Computed values

1T-TiSe$_{2}$, -1.2% biaxial strain in the (0001) plane / r2SCAN+rVV10 (remark: without LO-TO splitting) / maximum zone-center phonon frequency (no LO-TO splitting) 313 cm^-1
tetragonal Lu$_{2}$ScAlO$_{6}$ (P4/mmm) / SevenNet-0 (machine-learned potential) (remark: without LO-TO splitting) / maximum zone-center phonon frequency (no LO-TO splitting) 843 cm^-1
cubic InBi (Fm$\bar{3}$m) / PBEsol (remark: without LO-TO splitting) / maximum zone-center phonon frequency (no LO-TO splitting) 97 cm^-1
orthorhombic GaAl$_{4}$P$_{5}$ (Imm2) / GFN1-xTB (tight binding) (remark: without LO-TO splitting) / maximum zone-center phonon frequency (no LO-TO splitting) 401 cm^-1
tetragonal GeSi$_{5}$ (I$\bar{4}$m2) / PBE (remark: without LO-TO splitting) / maximum zone-center phonon frequency (no LO-TO splitting) 488 cm^-1
hexagonal TaN (P6$_{3}$/mmc), -4.5% biaxial strain in the (0001) plane, other dimensions held / PET-OMat-S (machine-learned potential) (remark: without LO-TO splitting) / maximum zone-center phonon frequency (no LO-TO splitting) 659 cm^-1
cubic CrSi$_{2}$ (Fm$\bar{3}$m) / PET-OMat-S (machine-learned potential) (remark: without LO-TO splitting) / maximum zone-center phonon frequency (no LO-TO splitting) 309 cm^-1 [observed: CrSi2 (P6422): highest zone-centre phonon = 456 cm⁻¹ (single crystal, 295 K, circularly polarised Raman)]
tetragonal WO$_{3}$ (P4/nmm), +2% uniaxial strain along [110] / PET-MAD-S 1.6 (machine-learned potential) (remark: without LO-TO splitting) / maximum zone-center phonon frequency (no LO-TO splitting) 984 cm^-1
SnPb2Si3Ge6 (P31m), -2.4% biaxial strain in the (0001) plane / LDA (remark: without LO-TO splitting) / maximum zone-center phonon frequency (no LO-TO splitting) 372 cm^-1
tetragonal LaPdAl$_{3}$ (I4mm) / PET-MAD-S 1.6 (machine-learned potential) (remark: without LO-TO splitting) / maximum zone-center phonon frequency (no LO-TO splitting) 302 cm^-1
CdHgTe2 (P3m1), -1% uniaxial strain along [11-20] / r²SCAN (remark: without LO-TO splitting) / maximum zone-center phonon frequency (no LO-TO splitting) 141 cm^-1
PtAgCuNi (Pmmm) / EAM (force field) (remark: without LO-TO splitting) / maximum zone-center phonon frequency (no LO-TO splitting) 255 cm^-1
half-Heusler YPtSb, +2% biaxial strain in the (001) plane, other dimensions held / PET-OMat-S (machine-learned potential) (remark: without LO-TO splitting) / maximum zone-center phonon frequency (no LO-TO splitting) 167 cm^-1
trigonal MnRu$_{2}$CoGe$_{2}$ (P3m1) / SevenNet-l3i5 (machine-learned potential) (remark: without LO-TO splitting) / maximum zone-center phonon frequency (no LO-TO splitting) 247 cm^-1
SiC (R-3m) / PBEsol (remark: without LO-TO splitting) / maximum zone-center phonon frequency (no LO-TO splitting) 904 cm^-1 [observed: SiC (3-layer polytype, F-43m): highest zone-centre phonon = 795 cm⁻¹ (Raman)]
tetragonal Sr$_{2}$HfSi$_{2}$O$_{8}$ (P4bm) / SevenNet-l3i5 (machine-learned potential) (remark: without LO-TO splitting) / maximum zone-center phonon frequency (no LO-TO splitting) 1018 cm^-1